tetragonal ordered Mg0.4Cd0.6Te0.2S0.8 [I-4m2], light: lamp, lifetime: 1, gap: HSE06, bands: semilocal, shift: 0.13 / AMSET (on r²SCAN's bands) (remark: with an input set by hand) / μe in the photovoltaic cell: 191.0 cm²/Vs / hole drift mobility in the PV cell: 23.4 cm²/Vs
Ga4V2O9 [C2/m] / r²SCAN+U / bulk modulus K: 180 GPa
tetragonal PbZrO4 [I41/a] / r²SCANh / calculated E_gap: 2.93 eV
tetragonal Ca3BN3 [P4/mmm] / r2SCAN / V/N: 14.6 Å³/atom [expt.: volume = 14.78 Å³/atom (diffraction)]
NiAs-type scandium monotelluride / r²SCAN+D4 / formation enthalpy: -1.36 eV/atom
tetragonal MnCo8 [I4/mmm] / r²SCAN+DMFT at 600 K with a fixed double counting / magnetic-ion character at the poorer band edge in DMFT, set to 0 if gapless or if a wide band determines the gap: 0.00 %
tetragonal barium tritelluride [P-421m] / r2SCAN / shear elastic modulus: 17 GPa / E: 42 GPa
V6GeSi [Pm-3] / r2SCAN / shear elastic modulus: 84 GPa / E: 222 GPa
rhombohedral uranyl fluoride [R-3m] / r2SCAN / bulk modulus K: 34 GPa
tetragonal Ba2LaCu2TaO8 [P4/mmm] / HSE06 / calculated E_gap: 2.65 eV
cubic CaCuBi [F-43m] / r2SCAN / formation enthalpy: -0.56 eV/atom
tetragonal Sr3In2O5F2 [I4/mmm] / r2SCAN / calculated E_gap: 2.39 eV
beta-MnS [F-43m] / r²SCAN+rVV10 / maximum magnetic moment on an individual atom: 4.09 Bohr magnetons / saturation magnetization: 0.00 T / lowest energy among non-FM spin configurations, referenced to FM: -210 meV per magnetic atom [expt.: ordered moment = 5 μB (β, for Mn, 4.7 K)]
trigonal Ti9C2N4 [P-3c1] / the RPA on the bulk modulus (on r²SCAN's orbitals) / bulk modulus in the random-phase approximation: 224 GPa
orthorhombic Hf3Ni2Si3 [Cmcm] / r2SCAN / shear elastic modulus: 103 GPa / E: 258 GPa
orthorhombic ZrNiZn4 [Pmma] / r2SCAN / crystal density: 7.68 g/cm^3 / signed distance to the hull of all other phases (positive above): 25 meV/atom / cohesion energy: 2.99 eV/atom / DOS at the Fermi level: 0.47 per eV per atom
KHCO2 [Cmcm] / diffusion Monte Carlo on cohesion (with LDA's fixed nodes, against r²SCAN) / cohesive energy correction ΔE_coh from diffusion quantum Monte Carlo: -0.03 eV/atom
antiperovskite Sc3InN, compare: mixture / PBEsol / V0 (PBEsol): 17.22 Å³/atom / energy of formation ΔEf (GGA-PBEsol): -1.234 eV/atom [expt.: volume = 17.60 Å³/atom (diffraction)]
monoclinic Tl2ZrSe3 [P21/m] / HSEsol / calculated Eg (direct): 0.82 eV / calculated Eg (with SOC): 0.73 eV / crystal density: 7.39 g/cm^3
monoclinic NiPdSi2 [P21/m] / r2SCAN / bulk modulus K: 173 GPa
cubic barium nickel tungstate [Fm-3m] / r²SCAN+DMFT at 600 K, paramagnetic / max. local √⟨m_z²⟩ (DMFT): 1.92 Bohr magnetons / maximum persistent local magnetic moment along one axis in the paramagnetic state (DMFT): 1.88 Bohr magnetons / paramagnetic DFT+DMFT gap: 3.6 eV [expt.: band gap = 3.2 eV (powder, UV-visible diffuse reflectance)]
orthorhombic KLi2As [Pmmn], (001) surface / r2SCAN / surface formation energy: 0.39 J m⁻²
triclinic Zr15VO32 [P1] / r²SCAN+U / formation enthalpy: -3.74 eV/atom
Y4NiMn3O12 [P-1] / r2SCAN / crystal density: 5.82 g/cm^3 / signed distance to the hull of all other phases (positive above): 6 meV/atom / cohesion energy: 6.19 eV/atom